First-principles data

Q: What does DFT (LDA) give for MgZnO2 [P-4m2]?
A: The computed E_g (direct) is 1.556 eV.
Measurements on MgZnO2 (alloy, P63mc) find a band gap of 4.5 eV (film).

Task: estimate the mBJ result for O₈ScTa₂Y [P2] (remark: doubtful).
Answer: m_e* 2.36 m₀

Q: What does TASK give for CuMgP [F4̄3m]?
A: The m_e* is 0.41 m₀.

Task: estimate the DFT-PBEsol result for O substituting for F (site 1 of 2) in Ba2CdSe2F2 [P-4m2] (1 in 8).
Answer: substitutional energy 3.17 eV

Task: estimate the DFT-HSE06 result for the (101̄0) face of Br₆Ca₂Pb [P3̄1m] (6.3 Å film).
Answer: conduction band minimum below the vacuum level 2.42 eV

Q: What does HSE12 give for the (010) face of Al₂AsIn₃P₄ [Imm2] (8.1 Å film)?
A: The conduction band minimum below the vacuum level is 3.80 eV.

Q: What does DFT-HSE06 give for Al₂HfZr₃ [P3̄m1]?
A: The longitudinal sound velocity v_l (polycrystalline) is 5.307 km s⁻¹, the aggregate shear-wave velocity V_S is 3.002 km s⁻¹ and the θ_D from elastic constants is 364.1 K.

Task: estimate the MEAM (force field) result for CoNi₄ [R3̄m].
Answer: Voigt–Reuss–Hill shear modulus 93.05 GPa, Hill-averaged Young's modulus 241.8 GPa, elastic modulus C11 342.3 GPa, elastic modulus C12 134.1 GPa, elastic modulus C13 122.0 GPa and elastic modulus C33 364.3 GPa

Q: What does BEEF-vdW give for the (100) face of CoP₂U [P4/nmm] (3.7 Å film) (remark: doubtful: it includes the strain energy of another functional's geometry)?
A: The surface energy is 1.52 J m-2.

Task: estimate the DFT-r2SCAN result for Mo substituting for Al in WAlO4 [C2/m] (1 in 8) (remark: doubtful: the cells may differ in a second way, such as a distortion that only some of them made, so their differences needn't come from the stated change).
Answer: substitutional energy 4.53 eV

Task: estimate the SCAN+rVV10 result for Ta replacing W (Ta_W) in CrMo₂W [P4mm] (1 in 8).
Answer: electronic DOS in a window of about ±0.4 eV centered on the Fermi energy 0.543 states/eV per atom

Task: estimate the MS0 result for Mg2SeI2 [P-3m1].
Answer: computed E_g 3.10 eV

Q: What does DFT-HSE06 give for La replacing Y (La_Y) (3-fold site) in PTeY₂ [R3m] (1 in 14)?
A: The electronic DOS in a window of about ±0.4 eV centered on the Fermi energy is 0.381 states/eV per atom.

Task: estimate the PBEsol+DMFT result for FeLiN [Pmn2₁].
Answer: largest persistent d-electron local moment in the paramagnet 0.734 μB, maximum instantaneous local moment of a d shell 2.000 μB and m*/m_band 1.874

Q: What does PET-OMAD-S (machine-learned potential) give for Y2VIr3 [R-3m]?
A: The incompressibility is 175 GPa.

Task: estimate the DFT-r2SCAN result for F₆ReZn [R3̄].
Answer: m_e* 2.84 m₀

Task: estimate the DFT-PBEsol result for S substituting for Br in CsScCdBr6 [P312] (1 in 18).
Answer: cell spin magnetic moment 1 μB and maximum site-projected spin moment 0.509 μB

Task: estimate the PET-OMat-S (machine-learned potential) result for Fe replacing Rh (Fe_Rh) in B₂Bi₂Rh₆Sn₃ [P6̄2m] (1 in 12).
Answer: substitutional energy 1.20 eV

Q: What does r2SCAN+SOC give for Na replacing Zr (Na_Zr) (next to 8 In and 4 Zr) in AuIn₃Zr₄ [P4/mmm] (1 in 16) (remark: doubtful: it includes the strain energy of another functional's geometry)?
A: The substitutional energy is 1.08 eV.

Q: What does DFT-PBEsol give for Hf substituting for Zr (site 1 of 3) in Zr6NbC7 [R-3m] (1 in 18)?
A: The unit cell dimension a is 3.275 Å, the lattice parameter c is 56.22 Å, the mean distance between the dopant and its 6 nearest neighbours is 2.312 Å and the relative variation of the volume per atom is -0.184 %.

Q: What does DFT-PBEsol give for a neutral Pd vacancy (site 2 of 5) in ZrPd14Bi [P4/mmm] (32-atom cell, from the pure elements)?
A: The E_f is 1.27 eV.

Task: estimate the MACE-MPA-0 (machine-learned potential) result for ScSiTe₅Y₄ [C2/m].
Answer: Voigt–Reuss–Hill shear modulus 32.50 GPa, Hill-averaged Young's modulus 79.24 GPa, highest zone-center phonon frequency of the computed cell 280.5 cm^-1, ΔE_mix vs. C2/m Sc₅SiTe₅ and C2/m Y₅SiTe₅ 21.85 meV atom⁻¹, Poisson's ratio (Voigt–Reuss–Hill average) 0.219 and longitudinal sound velocity v_l (polycrystalline) 4.131 km s⁻¹

Task: estimate the SOGGA result for the (001) face of Fe₄NiPd₄ [I4/mmm] (7.2 Å film).
Answer: net spin moment 1.58 μB/atom

Task: estimate the vdW-DF2 result for the (112̄0) face of AgBaBi [P6̄m2] (4.9 Å film) (remark: doubtful: the gap is so narrow that the bands may be crossed or inverted).
Answer: computed E_g (direct) 0.143 eV

Q: What does DFT-r2SCAN give for Si substituting for Ga in GaAlTe2 [P-6m2] (1 in 8) (remark: doubtful: it includes the strain energy of another functional's geometry)?
A: The substitutional energy is 1.87 eV.

Q: What does DFT-PBEsol give for In replacing Sn (In_Sn) in Ca₂Pd₄Si₃Sn [P4̄m2] (1 in 4)?
A: The electronic DOS in a window of about ±0.4 eV centered on the Fermi energy is 0.471 states/eV per atom.

Task: estimate the DFT-PBEsol result for Ge replacing Al (Ge_Al) in AlCuS₄Zn₂ [I4̄2m] (1 in 5).
Answer: cell spin magnetic moment 0.926 μB and maximum site-projected spin moment 0.153 μB

Q: What does SevenNet-0 (machine-learned potential) give for the (010) face of LaO₆ScY₂ [Cm] (3.7 Å film)?
A: The surface energy is 0.85 J m-2.

Task: estimate the HISS result for W3Mo3Al2 [R32].
Answer: electronic DOS in a window of about ±0.4 eV centered on the Fermi energy 0.315 states/eV per atom

Task: estimate the DFT-PBEsol result for the (100) face of Co₅Ir₄ [I4/mmm] (7.7 Å film).
Answer: net spin moment 0.93 μB/atom

Task: estimate the DFT-HSE06 result for the (010) face of Au₂CoPdSn₄ [C2/m] (4.1 Å film) (remark: doubtful).
Answer: electronic DOS in a window of about ±0.2 eV centered on the Fermi energy 0.404 states/eV per atom

Q: What does HISS give for IrCo5Al6 [Cmmm]?
A: The electronic DOS in a window of about ±0.4 eV centered on the Fermi energy is 0.227 states/eV per atom.